Formula; Symmetry; Functional; Remark; Result; measured
NaNdCu2F8; I422; DFT-r2SCAN; -; mean atomic volume 13 Å^3/atom; -
C9H13N3O3; P-1; r2SCAN+rVV10; -; "average volume of carbon atoms by Bader partitioning 7.8 Å3; average volume of hydrogen atoms by Bader partitioning 6.0 Å3; average volume of oxygen atoms by Bader partitioning 15.9 Å3; average volume of nitrogen atoms by Bader partitioning 12.0 Å3"; -
IrAu2Zn5; I4/mmm; DFT-r2SCAN; -; compression modulus 149 GPa; -
Sc4CoIn3; P4/mmm; DFT-r2SCAN; -; "dip position in the reflection spectrum 620 nm; reflectance at the dip 47 %"; -
CuAgSn; F-43m; DFT-r2SCAN; -; "interband part of Im ε(ω) at a photon energy of 0.5 eV 26; interband part of Im ε(ω) at a photon energy of 0.75 eV 45; interband part of Im ε(ω) at a photon energy of 1 eV 27; interband part of Im ε(ω) at a photon energy of 1.25 eV 10; interband part of Im ε(ω) at a photon energy of 1.5 eV 5.2; interband part of Im ε(ω) at a photon energy of 2 eV 3.0"; -
GdCoAl5; P4/mmm; DFT-r2SCAN; -; "interband part of Im ε(ω) at a photon energy of 3 eV 17; interband part of Im ε(ω) at a photon energy of 5 eV 11"; -
PbTiO3; P2_1/m; r2SCAN+rVV10; -; "elastic stiffness constant C44 18.6 GPa; elastic stiffness constant C55 7.5 GPa; elastic stiffness constant C66 64.1 GPa; elastic stiffness constant C15 9.1 GPa; elastic stiffness constant C25 -0.1 GPa; elastic stiffness constant C35 3.8 GPa"; -
MgTiIrGa; F-43m; DFT-r2SCAN; -; compression modulus 162 GPa; -
PdCuAu; I4mm; DFT-r2SCAN; -; mean interband ε″ (800–2500 nm) 26; -
V2CrCo3Ga2; Pn-3m; DFT-r2SCAN; -; "spectral reflectance R(λ) at 450 nm 65 %; spectral reflectance R(λ) at 550 nm 63 %; spectral reflectance R(λ) at 633 nm 56 %; spectral reflectance R(λ) at 650 nm 54 %"; -
TlBiCoF6; P3; r2SCAN+U; -; "calculated minimum direct energy gap 3.94 eV; calculated band gap including spin-orbit coupling 3.30 eV"; -
LaVSe3; Pnma; DFT-r2SCAN; -; "magnitude of C_Q(V) 1.95 MHz; highest pure quadrupole resonance frequency of vanadium 0.387 MHz"; -
V4AuGeC2; P-6m2; DFT-r2SCAN; -; "hyperbolic window width 0.00 eV; mean interband ε″ (800–2500 nm) 45"; -
α-Na2MoO4; -; DFT-r2SCAN; -; "density-of-states mass of conduction electrons 17 m_0; effective density of states for electrons at T = 300 K 1.8e+21 cm^-3; energy difference between the first and second conduction bands 0.00 eV; effective mass of a hole (m*_h) 8.0 m_0; valence-band density-of-states effective mass 20 m_0; N_V (300 K) 2.2e+21 cm^-3"; -
Ti2Nb6Sn; C2/m; DFT-r2SCAN; -; "hyperbolic window width 0.00 eV; mean interband ε″ (800–2500 nm) 61"; -
LiTlMnBr4; I-4; r2SCAN+U+rVV10; -; "Tl 6s orbital occupancy per atom 2.0; occupied Tl 6s band centre relative to the VBM -3.47 eV; Tl 6p orbital occupancy per atom 0.8; Mn 3d orbital occupancy per atom 5.2; occupied Mn 3d band centre relative to the VBM -3.51 eV; Br 4p orbital occupancy per atom 5.6"; -
MgHfB4; P6/mmm; DFT-r2SCAN; -; resistivity–mean free path product along the worst axis 21.0 ×10⁻¹⁶ Ω m²; -
Mg2ZnGa8; P4/mmm; DFT-r2SCAN; metallic, and in good metals electrons carry most of the heat; "B/G 4.52; v_l 3.69 km s⁻¹; transverse sound velocity 1.53 km s⁻¹; mean acoustic wave velocity 1.73 km s⁻¹; Debye temperature T_D 196 K; κ_L,min 0.55 W/mK"; -
Zr2CoGa2; C2/m; DFT-r2SCAN; -; "log-log slope of magnetic moment versus volume 4.39; hydrostatic bulk modulus 125 GPa"; -
Cu3CrTe2S2; Cmm2; DFT-r2SCAN; -; "electric field gradient (EFG) V_zz at chromium nuclei 1.21 ×10²¹ V/m²; electric field gradient asymmetry η at the chromium nucleus 0.58; magnitude of C_Q(Cr) 4.40 MHz; highest pure quadrupole resonance frequency of chromium 2.32 MHz; electric field gradient (EFG) V_zz at tellurium nuclei -5.38 ×10²¹ V/m²; electric field gradient asymmetry η at the tellurium nucleus 0.15"; -
CsHg2MnCl8; P-1; DFT-HSE06; -; calculated band gap 2.5 eV; -
V4Mo3Cr; P4/mmm; DFT-r2SCAN; -; "V 3d orbital occupancy per atom 3.9; centre of gravity of the occupied V 3d states with respect to the Fermi energy -1.61 eV; Mo 4d orbital occupancy per atom 5.4; centre of gravity of the occupied Mo 4d states with respect to the Fermi energy -2.18 eV; Cr 3d orbital occupancy per atom 5.2; centre of gravity of the occupied Cr 3d states with respect to the Fermi energy -1.60 eV"; -
Fr3Ca2At2Br5; I4/mmm; r2SCAN+rVV10; -; "average partial charge on francium by Bader partitioning 0.84 e; average partial charge on calcium by Bader partitioning 1.55 e; average partial charge on astatine by Bader partitioning -0.77 e; average partial charge on bromine by Bader partitioning -0.81 e"; -
La2NiTiO6; R-3; r2SCAN+U; -; E_form -3.2 eV per atom; -
AgSbS2; Pnma; DFT-HSE06; -; "calculated minimum direct energy gap 1.98 eV; calculated band gap including spin-orbit coupling 1.92 eV; calculated smallest same-k valence-to-conduction gap with SOC 1.95 eV"; AgSbS2 (miargyrite, monoclinic, Cc): band gap = 1.72 eV (powder, diffuse reflectance spectroscopy)
PrSn3; Pm-3m; DFT-r2SCAN; -; "interband part of Im ε(ω) at a photon energy of 3 eV 13; interband part of Im ε(ω) at a photon energy of 5 eV 6.3"; -
CsNaMnCl6; P312; DFT-HSE06; -; highest Mn on-site moment magnitude within atom-centered spheres 3.17 Bohr magnetons; -
MgAu2Sn; Cmcm; DFT-r2SCAN; -; "Re(ε) at 633 nm -28; ε″(633 nm) 18"; -
Sr6N3HI2; P-3m1; r2SCAN with spin–orbit coupling; -; "spin-splitting energy ΔE (VB) 0.00 meV; valence-band linear Rashba/Dresselhaus spin-splitting coefficient 0.00 eV Å; CB spin splitting 0.00 meV; spin-splitting parameter α of the conduction band 0.00 eV Å"; -
SrIrPt; Imma; DFT-r2SCAN; -; "400–700 nm absorption cross section per volume of a sphere in water in the small-particle limit 17 μm²/μm³; 700–1350 nm absorption cross section per volume of a sphere in water in the small-particle limit 3.3 μm²/μm³"; -
Tl2LaYS4; P2/m; r2SCAN with spin–orbit coupling; -; "spin-splitting energy ΔE (VB) 0.00 meV; valence-band linear Rashba/Dresselhaus spin-splitting coefficient 0.00 eV Å; CB spin splitting 0.00 meV; spin-splitting parameter α of the conduction band 0.00 eV Å"; -
Yb2FeC4; Ibam; DFT-r2SCAN; -; resistivity–mean free path product along the worst axis 49.6 ×10⁻¹⁶ Ω m²; -